With SevenNet-0 (machine-learned potential), we obtain for AlCs$_{4}$P$_{4}$V [I222] a mean atomic volume of 35 A^3/atom.

With GLLB-SC, we obtain for AlGa$_{3}$N$_{4}$ [Pm] ((001) biaxial strain, ε = -3%) a calculated direct gap E$_{g}$,dir of 4.151 eV. Measurements on AlGa3N4 (alloy, P63mc) find a band gap of 3.95 eV (film, 106 nm, 300 K, spectroscopic ellipsometry).

With PBE+U, we obtain for CsF$_{5}$K$_{2}$Mn [P4/mbm] a formation enthalpy of -2.9 eV per atom.

With SCAN, we obtain for C$_{3}$Ge$_{2}$ [R3m] (at the lattice parameters of Si$_{2}$C$_{3}$) a density of states within about 0.2 eV of the Fermi energy of 0.157 states/eV per atom.

With DFT-PBEsol, we obtain for lead(II) zirconate [Amm2] an electron effective mass of 0.34 m₀.

With PBE+D2, we obtain for Br$_{4}$Sb [Cmmm] (remark: doubtful) a density of states within about 0.4 eV of the Fermi energy of 0.242 states/eV per atom.

With DFT-PBEsol, we obtain for AgSeTl [P4/mmm] (P = 15 GPa) a mean atomic volume of 22 A^3/atom. In experiments on AgSeTl (Pnma) at ambient pressure, the volume is 25.11 Å³/atom (diffraction).

Calculations on 4H-zinc monosulfide [P6$_{3}$mc] ((0001) biaxial strain, ε = -0.8%) with DFT-PBE yield a unit cell dimension a of 3.822 Å, a cell length c of 12.67 Å, a mass per unit volume of 4.040 g/cm³, a mean NN distance of 2.350 Å, a shortest S–neighbor distance in the first coordination shell of 2.349 Å and a distance from S to its farthest first-shell neighbor of 2.362 Å. When unstrained ZnS (4H, P63mc) is measured, a = 3.814, c = 12.46 Å. When unstrained ZnS (wurtzite, P63mc) is measured, the density is 4 g/cm³ (specific gravity).

With MACE-MPA-0 (machine-learned potential), we obtain for GeO$_{8}$Zr$_{3}$ [Pmm2] a lowest q = 0 optical phonon frequency ν$_{opt}$ (minus sign if imaginary) of 80.92 1/cm.

With DFT-PBE, we obtain for an isolated sheet of AlGe$_{2}$S$_{5}$Sb (biaxial in-plane strain ε = -0.8%) a calculated electronic band gap of 0.6 eV.

Calculations on OSTi [F$\bar{4}$3m] with CHGNet 0.3.0 (machine-learned potential) yield a mean atomic volume of 14 A^3/atom.

Calculations on AlGa$_{2}$InSb$_{4}$ [Pm] ((001) biaxial strain, ε = -1.6%) with DFT-PBE (remark: doubtful: the k-mesh, or the interpolation on it, may be too coarse) yield a mean atomic volume of 31 A^3/atom.